Calculated properties

Q: What does DFT (LDA) give for PbGe (No. 216)?
A: The cell volume per atom is 30.4 Å^3/atom.

Task: estimate the DFT-PBE result for Nb4TaHfN6 (No. 156).
Answer: cell volume per atom 11.1 Å^3/atom

Task: estimate the DFT-PBEsol result for VTiNb2O8 (No. 12).
Answer: cell volume per atom 10.9 Å^3/atom

Task: estimate the DFT-r2SCAN result for Ga2AlN3 (No. 156).
Answer: cell volume per atom 11.1 Å^3/atom

Task: estimate the DFT-r2SCAN result for ordered HgS0.5Te0.5 (No. 156).
Answer: cell volume per atom 30.8 Å^3/atom

Task: estimate the DFT-PBEsol result for Co2NiS4 (No. 227).
Answer: cell volume per atom 13.9 Å^3/atom

Task: estimate the DFT-PBEsol result for Mg3ZnO4 (Cmmm).
Answer: cell volume per atom 9.4 Å^3/atom

Task: estimate the SevenNet-l3i5 (machine-learned potential) result for InNiCo (No. 156) (biaxial ε∥ = +2%, (0001) plane).
Answer: cell volume per atom 14.4 Å^3/atom

As measured, K1.5Na0.5CrO4 (P-3m1) has a volume of 15.96 Å³/atom (diffraction).
Q: What does MACE-MPA-0 (machine-learned potential) give for ordered K1.5Na0.5CrO4 (No. 164)?
A: The cell volume per atom is 16.9 Å^3/atom.

Task: estimate the DFT (LDA) result for SnCdP2 (No. 160) (-0.8% strain applied along the [1-100] axis).
Answer: cell volume per atom 24.6 Å^3/atom

Task: estimate the DFT-PBEsol result for PtPdNi2Si4 (Pm) (-0.8% biaxial strain in the (001) plane).
Answer: cell volume per atom 13.2 Å^3/atom

Experimentally, TlSbO3 (P6322) has a volume of 17.40 Å³/atom (diffraction).
Task: estimate the DFT-r2SCAN result for TlSbO3 (No. 148).
Answer: cell volume per atom 14.6 Å^3/atom

Task: estimate the PBE+D3(BJ) result for Ca4CI4 (No. 139).
Answer: cell volume per atom 28.4 Å^3/atom

Experiment gives Rb2PtC2 (P-3m1) a volume of 26.08 Å³/atom (diffraction).
Task: estimate the DFT-PBE result for Rb2PtC2 (P-3m1).
Answer: cell volume per atom 27.2 Å^3/atom

Task: estimate the DFT-PBE result for InGaAl2O6 (R3) (-1.6% uniaxial strain along [0001]).
Answer: cell volume per atom 10.0 Å^3/atom

Q: What does DFT (LDA) give for chalcopyrite MgSiSb2?
A: The cell volume per atom is 29.3 Å^3/atom.

Task: estimate the DFT-PBEsol result for InTh2 (No. 140).
Answer: cell volume per atom 29.4 Å^3/atom

Q: What does MACE-MPA-0 (machine-learned potential) give for ordered Sn0.5Ge0.25Si0.25O2 (No. 5) (+1.5% strain applied along the [100] axis)?
A: The cell volume per atom is 18.3 Å^3/atom.

Experimentally, unstrained BaCl2 (Fm-3m) has a volume of 32.95 Å³/atom (diffraction).
Task: estimate the DFT-PBEsol result for cubic BaCl2 (+0.5% strain applied along the [001] axis).
Answer: cell volume per atom 31.7 Å^3/atom

Q: What does GFN1-xTB (tight binding) give for ordered Sn0.5Ge0.5 (No. 186) (pressure: 1.5 GPa)?
A: The cell volume per atom is 27.7 Å^3/atom.

Q: What does SevenNet-0 (machine-learned potential) give for TaSi5C3Ge3 (No. 8)?
A: The cell volume per atom is 15.2 Å^3/atom.

Task: estimate the DFT-r2SCAN result for ordered Hf0.25Zr0.75O2 (No. 38) (biaxial ε∥ = -3%, (001) plane).
Answer: cell volume per atom 10.7 Å^3/atom

Experiment gives unstrained CuBr (F-43m) a volume of 23.03 Å³/atom (diffraction).
Task: estimate the GFN1-xTB (tight binding) result for zincblende CuBr (+1.6% strain applied along the [110] axis).
Answer: cell volume per atom 24.6 Å^3/atom

Task: estimate the DFT-PBEsol result for SnAlCe (No. 109) (biaxial ε∥ = -0.8%, (001) plane).
Answer: cell volume per atom 24.6 Å^3/atom

Task: estimate the DFT-PBE result for NbTa2O6 (P-3m1) (+1.2% biaxial strain in the (0001) plane).
Answer: cell volume per atom 10.5 Å^3/atom

Q: What does DFT-PBE give for ordered Mg0.5Cd0.5SnO3 (No. 8) (-1% strain applied along the [100] axis)?
A: The cell volume per atom is 13.6 Å^3/atom.

When Cu (Fm-3m) is measured, the volume is 11.81 Å³/atom (diffraction).
Task: estimate the DFT-PBEsol result for Cu (Fm-3m).
Answer: cell volume per atom 11.3 Å^3/atom

Experimentally, AlYO3 (P63/mmc) has a volume of 12.34 Å³/atom (diffraction).
Q: What does RPBE give for AlYO3 (No. 167)?
A: The cell volume per atom is 10.6 Å^3/atom.

Q: What does DFT-PBEsol give for ordered Sn0.125Si0.875C (No. 156) (-3% strain applied along the [0001] axis)?
A: The cell volume per atom is 10.7 Å^3/atom.

Task: estimate the PET-OMAD-S (machine-learned potential) result for Cd3Se2Te (No. 71).
Answer: cell volume per atom 23.9 Å^3/atom

Task: estimate the DFT-PBE result for Co9PtNi2 (P4/mmm).
Answer: cell volume per atom 11.4 Å^3/atom

Task: estimate the GFN1-xTB (tight binding) result for SiSn (F-43m).
Answer: cell volume per atom 27.4 Å^3/atom